Simulation summary

CsScP2O7 (P312) by r2SCAN meta-GGA → high-frequency dielectric constant ε∞ (r2SCAN) 2.82
SmAg4In (F-43m), compare: mixture by LDA against the same mixture → energy above the competing phase assemblage in the local-density approximation -5 meV/atom
alpha-magnesium antimonide by DFT (PBE) → volume 26.6 Å³/atom; vs observed: volume 26.18 Å³/atom (diffraction)
CrOBr (Pmmn) by r2SCAN+rVV10 (remark: the magnetic order is undecided) → magnetic moment 1.00 μB/atom
Yb6Ni3Al7O24 (I41/a) by r2SCAN+U → volume 10.7 Å³/atom
CsNiScTe3 (Cmcm) by r2SCAN meta-GGA → heat of formation -1.00 eV/atom
BaSrS4 (C2), start: r²SCAN by GW (G₀W₀@r2SCAN) → calculated E_gap 3.40 eV
Mn4Pd5Sn4 (P-4m2) by r2SCAN meta-GGA → heat of formation -0.38 eV/atom